Experimentally, SiP (Cmc21) has a volume of 20.64 Å³/atom (293 K, diffraction). We ran HISS on SiP [I4mm] and found that its cell volume per atom is 15.6 A^3/atom.